According to r2SCAN+rVV10, the hexagonal Au2Bi3(11-23) surface (P6_3/mmc, No. 194) has a surface energy of 0.6 J/m².

According to r2SCAN, tetragonal O3Zr2 (P-4m2, No. 115) has a density of 6.79 g/cm³, an energy above competing phases of 24 meV/atom, a cohesive energy of 7.35 eV/atom and a states at Fermi level of 0.13 per eV per atom.

At the G₀W₀@r2SCAN (with r2SCAN's spin-orbit coupling added) level, Ba2Ge4Te3Se7 (Ima2) shows a calculated least direct gap by G0W0 with spin-orbit coupling of 1.86 eV and a calculated excess of the least direct gap over the band gap by G0W0 with spin-orbit coupling of 0.00 eV.

At the r2SCAN with independent particles and HSE06's gap, where absorption reaches 1 per μm level, orthorhombic CuSbSeTe (Cmc2_1, No. 36) (remark: by direct transitions alone, 0.07 eV above the indirect gap) shows a photon energy at which absorption reaches 1 per μm of 0.80 eV.

According to HSE06, K2BiTaO6 (Fm-3m) has a magnetic moment of 0.0 μB per atom.

According to MPB, on r2SCAN with the gap of HSE06, orthorhombic GeO4Ti (Cmmm, No. 65) has a least pitch of two waveguides at 450 nm of 580 nm.

According to r2SCAN, tetragonal Fe4Si2TiV (P4/mmm, No. 123) has a formation energy of -0.4 eV per atom.

At the r2SCAN level, tetragonal Al5As4IrTe2 (P4_2/mmc, No. 131) shows a magnetic moment of 0.0 μB per atom.

According to strained cells' stresses (r2SCAN+rVV10), cubic Au3La3Sb4 (I-43d, No. 220) (temperature: 600, bands: hse06, carriers: holes, doping: 19) has a longitudinal modulus, as AMSET was given it of 139 GPa.

According to r2SCAN, the (10-1) surface of Ni4SiB (P21/m) (no spin) has a surface energy of 2.2 J/m².

According to r2SCAN, rhombohedral BaO3Ti has a formation energy of -3.4 eV per atom. When BaO3Ti (P4mm) is measured, the formation enthalpy is -1660 kJ/mol (298 K, Barin's thermochemical tables).

At the r2SCAN level, the orthorhombic Ba2O3Sr(010) surface (Immm, No. 71) shows a surface energy of 0.5 J/m².

At the r2SCAN level, rhombohedral Al2O4RbTl (R3, No. 146) shows a shear modulus of 46 GPa and a Young's modulus of 117 GPa.

According to HSEsol, triclinic HN3Na (P1, No. 1) has a magnetic moment of 0.0 μB per atom.

At the r2SCAN level, Mo3Si4 (I4/mmm) shows a width of the hyperbolic range of photon energy of 0.00 eV, a chroma C* of 3, a lightness L* of 75, a redness a* of -1, a yellowness b* of 2 and a least plasma energy over polarisations of 2.41 eV.

According to AMSET without the carriers' screening of phonons (r2SCAN's bands fitted to HSE06's, with spin-orbit coupling), cubic LaPtSb (F-43m, No. 216) (temperature: 900, bands: hse06, carriers: holes, doping: 19) has a Seebeck coefficient with 10¹⁹ holes per cm³ at 900 K by AMSET of 329 μV/K, a peak power factor with holes at 900 K by AMSET of 98.7 μW/(cm K²), a peak power factor with holes at 900 K by AMSET along the best axis of 98.7 μW/(cm K²), a ratio of the best axis's peak power factor with holes at 900 K by AMSET to the worst axis's at that doping of 1.0 and a peak figure of merit with holes at 900 K for an assumed lattice of 2.81.

At the r2SCAN+U level, monoclinic CsFeMn2O6 (C2/m, No. 12) (remark: the magnetic order is undecided) shows a magnetic moment of 0.1 μB per atom.

At the HSE06 level, monoclinic AlN3SiSr (Cc, No. 9) shows a calculated least direct gap of 4.74 eV and a calculated band gap with spin-orbit coupling of 4.59 eV.

At the r2SCAN+rVV10 level, the tetragonal AgPb3(001) surface (P4/mmm, No. 123) shows a surface energy of 0.6 J/m².

At the r2SCAN level, the tetragonal BaPd4Sb4(100) surface (I4/m, No. 87) shows a work function of 4.3 eV.

At the r2SCAN+DMFT at 600 K with no U on the anions, paramagnetic, from the conductivity under 0.5 eV level, orthorhombic Ca2LiN2Ni (Pmmm, No. 47) (double counting: following, bands: r2scan, kelvin: 600, wavelength: 5000) shows a plasma energy of the conductivity under 0.5 eV by DMFT of 2.55 eV.

At the r2SCAN level, monoclinic Al4Ge3Os8Si6 (C2/c, No. 15) shows a density of 11.11 g/cm³.

According to r2SCAN, the monoclinic Na2P3Pd5(11-1) surface (C2/c, No. 15) has a surface energy of 0.7 J/m².

At the r2SCAN level, the tetragonal AlGaIn2P4(211) surface (I-42m, No. 121) shows a surface energy of 1.0 J/m².

According to r2SCAN, orthorhombic B4Hf2Zr (Immm, No. 71) has a calculated band gap of 0.0 eV.

At the r2SCAN with independent particles and HSE06's gap, where absorption reaches 1 per μm level, rhombohedral NbO6Pb2Sc (R3, No. 146) (remark: by direct transitions alone, 0.06 eV above the indirect gap) shows a photon energy at which absorption reaches 1 per μm of 4.10 eV.

According to r2SCAN, monoclinic B4Be2GeO28Si5Sr8 (P2, No. 3) has a magnetic moment of 0.0 μB per atom.

At the r2SCAN level, the rhombohedral Nb7Zr(21-31) surface (R-3m, No. 166) shows a surface energy of 2.2 J/m².

At the r2SCAN level, tetragonal As2Co2Na (I4/mmm, No. 139) shows a magnetic moment of 0.0 μB per atom.

According to r2SCAN, rhombohedral BiLiS2 (R-3m, No. 166) has a density of 5.40 g/cm³, an energy above competing phases of -5 meV/atom and a cohesive energy of 3.29 eV/atom.

At the r2SCANh level, monoclinic Ba2Hf5O18Ra4Ti (C2/m, No. 12) shows a magnetic moment of 0.0 μB per atom.

According to r2SCAN, hexagonal ScTc2 (P6_3/mmc, No. 194) has a spread of the superconducting gap over the Fermi surface in r2SCAN of 51 %, a coherence length without defects of 15 nm, a London penetration depth without defects in r2SCAN of 73 nm, a product of λ and the phonons' mean square energy in r2SCAN of 335 meV² and a logarithmic mean energy of the phonons that couple in r2SCAN of 13.2 meV.